Simulation summary

compound	space group	case	method	remark	result	observed
L11 CuNi	R-3m, no. 166	-	DFT-PBEsol	-	cell volume per atom 10.8 Å³/atom	-
Cd2HgS2Se	Imm2, no. 44	-	DFT-PBEsol	-	wavenumber of the lowest-lying optical phonon at the Brillouin zone centre (negative if imaginary) 29.15 1/cm	-
Ga2Al2GeO8	C2/m	at 3 GPa	DFT-PBEsol	-	cell volume per atom 10.1 Å³/atom	-
GaSc5N6	Amm2, no. 38	-	PET-OMAD-S (machine-learned potential)	-	cell volume per atom 12.8 Å³/atom	-
SnF2	Fm-3m, no. 225	-	HSE06@PBE	-	calculated VBM–CBM gap 4.27 eV	-
chalcopyrite CuAlS2	I-42d, no. 122	-1% uniaxial deformation along [001]	PET-OMat-S+D3(BJ) (machine-learned potential)	-	cell volume per atom 18.0 Å³/atom	unstrained CuAlS2 (I-42d): volume = 18.38 Å³/atom (diffraction)
HfO2	Pbcn, no. 60	-	PET-OMAD-S (machine-learned potential)	-	cell volume per atom 12.0 Å³/atom	HfO2 (P21/c): volume = 11.53 Å³/atom (diffraction)
GeSi3	Pmn2_1, no. 31	biaxially strained by +3% in the (010) plane, cell otherwise fixed	DFT (r2SCAN)	-	calculated min. direct gap 0.700 eV	-
CoAl	R-3m, no. 166	ferromagnetic	DFT-PBE	-	electronic DOS in a window of about ±0.4 eV centered on the Fermi energy 0.906 states/eV per atom; spin polarization near the Fermi level -35.41 %; largest atomic spin magnetic moment 0.720 μB	-
MnFe5Co	Cm	-	DFT-PBEsol	-	electronic DOS in a window of about ±0.2 eV centered on the Fermi energy 0.961 states/eV per atom; spin polarization near the Fermi level 40.97 %; largest atomic spin magnetic moment 2.395 μB	-
W3SeO12	Pmm2, no. 25	-	HSE06@PBE	-	calculated min. direct gap 2.512 eV	-
anti-Ruddlesden–Popper Ba4As2O	-	-	DFT-PBEsol	-	electron effective mass 0.19 m_e	-
ZrRuN2	P-3m1, no. 164	-	DFT-PBE	-	electronic DOS in a window of about ±0.2 eV centered on the Fermi energy 0.703 states/eV per atom	-
Ba3TaTi2O9	P4/mmm	+1.5% uniaxial strain along [110]	DFT-PBE	-	cell volume per atom 13.6 Å³/atom	-
SnGeSb4S8	-	2D slab	HSE06@PBE	doubtful: the step to a band edge, which was taken from another method's bands, may not hold here	calculated min. direct gap 0.658 eV	-
TiSn2S5Se	P3m1, no. 156	+0.75% uniaxial deformation along [0001]	PBE+D3(BJ)	-	mean strain normal to the load axis -0.060 %	-
InCoO3	P63/mmc	-	DFT-PBE	-	electronic DOS in a window of about ±0.2 eV centered on the Fermi energy 0.588 states/eV per atom; spin polarization near the Fermi level -80.69 %; largest atomic spin magnetic moment 1.451 μB	-
rock-salt SnTe	Fm-3m, no. 225	-	DFT-PBEsol	-	cell volume per atom 31.0 Å³/atom	volume = 31.11 Å³/atom (diffraction)
YScInN3	Cmcm	-	SevenNet-0+D3(BJ) (machine-learned potential)	-	polycrystalline transverse sound velocity 3.739 km/s; Debye temperature derived from elastic moduli 529.2 K	-
epsilon-InSe	-	-2.4% (0001) biaxial strain	RPBE+D3	-	cell volume per atom 29.4 Å³/atom	-
Fe5B2P	I4/mcm, no. 140	-	LAK	-	total magnetic moment per atom 1.43 Bohr magnetons per atom	saturation moment per atom = 1 μB (tetragonal Cr5B3 type, ceramic, 5 K, SQUID magnetometry)
Sn3GeO4	P21	-1% biaxial strain in the (010) plane	rev-vdW-DF2	doubtful	orientationally averaged effective hole mass (harmonic average) 1.153 m_e	-
CoPdSi2	P2_1, no. 4	-	PET-OMat-S (machine-learned potential)	-	formation enthalpy -0.41 eV atom⁻¹	-
Ga3AlN4	P-43m	-1% uniaxial strain along [111]	DFT-PBEsol	-	low-frequency dielectric constant 9.8	-